{"compound": "Pb2SiSe4", "space_group": "P21/c", "system": "+1.5% biaxial strain in the (001) plane", "method": "GGA-PBEsol", "lattice constant a [Å]": 8.587, "lattice constant b [Å]": 7.243, "lattice constant c [Å]": 13.44, "density [g/cm³]": 6.352, "mean distance to the nearest neighbour [Å]": 2.467, "shortest distance from Se to its first shell of neighbours [Å]": 2.283, "expt.": "Pb2SiSe4 (P21/c): a = 8.567, b = 7.074, c = 13.616 Å (diffraction, on the paper's own axes)"}
{"compound": "bcc Fe", "space_group": "Im-3m", "system": "at 2 GPa", "method": "GGA-PBE", "lattice constant a [Å]": 2.821, "density [g/cm³]": 8.264, "mean distance to the nearest neighbour [Å]": 2.443, "mean distance from the Fe site to its 8 nearest neighbours [Å]": 2.443, "expt.": "Fe (Im-3m) at ambient pressure: a = 2.87 Å (approximate); Fe (native iron, cubic, Im-3m) at ambient pressure: density = 7.88 g/cm³"}
{"compound": "B-O5Ta2", "space_group": "C2/c, No. 15", "system": "+1.5% (010) biaxial strain", "method": "r²SCAN", "hole mass (harmonic mean over directions) [m_e]": 2.744, "energy relative to the unstrained cell [meV/atom]": 4.392, "mean in-plane stress, positive in tension [GPa]": 4.160}
{"compound": "orthorhombic InGaTe2 (indium gallium telluride)", "space_group": "I222, No. 23", "system": "+0.8% (001) biaxial strain", "method": "GGA-PBE", "lattice constant a [Å]": 7.066, "lattice constant b [Å]": 8.463, "lattice constant c [Å]": 8.434, "density [g/cm³]": 5.792, "mean distance to the nearest neighbour [Å]": 2.920, "shortest distance from Te to its first shell of neighbours [Å]": 2.696}